gamma-gallium(II) selenide, -1.2% biaxial strain parallel to (0001)
functional: LDA
average volume per atom: 23.1 Å^3/atom
measured: unstrained GaSe (P63/mmc): volume 24.13 Å³/atom (diffraction)

Ge5C7 in Cm, P = 2 GPa
functional: r2SCAN
length of lattice vector a: 13.31 Å
length of lattice vector b: 2.858 Å
c: 7.712 Å
mass per unit volume: 5.152 g/cm^3
mean nearest-neighbor separation: 1.748 Å
shortest center-to-vertex distance in the C coordination polyhedron: 1.338 Å

palladium
functional: EAM (force field)
Voigt–Reuss–Hill shear modulus: 49.35 GPa
Young's modulus (Voigt–Reuss–Hill average): 136.5 GPa
single-crystal elastic constant C11: 232.7 GPa
single-crystal elastic constant C12: 175.7 GPa
single-crystal elastic constant C44: 71.25 GPa
measured: shear modulus 44.1 GPa (polycrystal, 293 K), Young's modulus 124 GPa (in tension), C11 234.1 GPa (fcc, 0 K), C12 177.1 GPa (single crystal, 293 K, ultrasonic), C44 71 GPa (single crystal)

YCrGe3 in P63/mmc, spins antiparallel between neighbouring (0001) planes
functional: r2SCAN
remark: doubtful: it includes the strain energy of another functional's geometry
ΔE vs. ferromagnetic start: 134.6 meV per Cr atom

Mg3SSe2 in P3m1
functional: SevenNet-0 (machine-learned potential)
remark: without LO-TO splitting
top zone-centre optical mode: 330 cm^-1

CoNiGeSi in Pmc21, -1.5% uniaxial strain along [100]
functional: LDA
density of electronic states g(E) within roughly 0.2 eV on either side of the Fermi level: 0.378 states/eV per atom

stannic oxide in P3221
functional: PET-MAD-S 1.6 (machine-learned potential)
average volume per atom: 16.8 Å^3/atom
measured: SnO2 (P42/mnm): volume 11.92 Å³/atom (diffraction)

ScGaAl2N4 in Pm, -1.6% biaxial strain in the (001) plane
functional: LDA
effective mass of electrons: 0.33 m0

tin monophosphide in P-3m1
functional: PBEsol
density of electronic states g(E) within roughly 0.2 eV on either side of the Fermi level: 0.217 states/eV per atom
average band velocity magnitude at EF: 4.922 10⁵ m/s
Voigt–Reuss–Hill shear modulus: 17.61 GPa
Young's modulus (Voigt–Reuss–Hill average): 47.18 GPa
single-crystal elastic constant C11: 68.05 GPa
single-crystal elastic constant C12: 39.48 GPa

Hf2SSe3, sheet, +3% biaxial strain in its plane
functional: CHGNet 0.3.0 (machine-learned potential)
remark: without LO-TO splitting
top zone-centre optical mode: 227 cm^-1

CoNiRhAl in I-4m2
functional: PBE
net magnetic moment μ: 0.52 μB per atom

SrSbP in P4/nmm, +1.6% biaxial strain parallel to (001)
functional: r2SCAN
remark: doubtful: the k-mesh, or the interpolation on it, may be too coarse
density of electronic states g(E) within roughly 0.2 eV on either side of the Fermi level: 0.099 states/eV per atom